Computed values

compound	space group	case	theory	remark	result	experiment
Mg2SeTe	R-3m	at 4 GPa	PBEsol	without LO-TO splitting	highest zone-center phonon 323 cm-1	-
Ba2Pd2SiGe5	Amm2	shear strain of +2.4% between the [010] and [100] directions	HISS	-	density of states within about 0.2 eV of the Fermi level 0.293 states/eV per atom; energy relative to the unstrained cell 0.619 meV/atom; shear stress 0.490 GPa	-
In2GaN3	P3m1	-	r2SCAN	-	volume 14.2 Å³/atom	-
BeAg2SnS4	I-42m	-	DD-r2SCANH+SOC	-	calculated band gap 1.80 eV	-
Mg2CdZn2S5	I-4m2	-	r2SCAN	-	lattice constant a 3.945 Å; lattice constant c 28.12 Å; density 3.430 g/cm³; mean distance to the nearest neighbour 2.406 Å	-
BSi2As	I-42d	+1.5% (001) biaxial strain, out-of-plane dimension fixed	HSE06	-	lowest optical phonon at the zone centre (negative if imaginary) 158.6 cm⁻¹	-
RbBaP	P63/mmc	-	HSEsol	-	calculated band gap 1.23 eV	-
ordered Hf0.5Zr1.5Pd	P4mm	under 2 GPa pressure	r2SCAN	without LO-TO splitting	highest zone-center phonon 230 cm-1	-
Cs3RbAu2Sb2	Pm	-	EV93	-	mean electronic relative permittivity 6.538; long-wavelength refractive index (mean over directions) 2.557	-
rock-salt scandium nitride	-	biaxial ε_∥ = +3%, (110) plane	PBEsol	-	volume 11.7 Å³/atom	unstrained ScN (Fm-3m): volume 11.46 Å³/atom (diffraction)
ordered In0.4Al0.6As	I-4m2	under 3 GPa pressure	r2SCAN	-	calculated smallest direct gap 1.638 eV	-
BeZnGe2N4	I-4	-	r2SCAN	-	lowest optical phonon at the zone centre (negative if imaginary) 201.9 cm⁻¹; mean electronic relative permittivity 5.289; long-wavelength refractive index (mean over directions) 2.300; birefringence (extraordinary less ordinary index) 0.030	-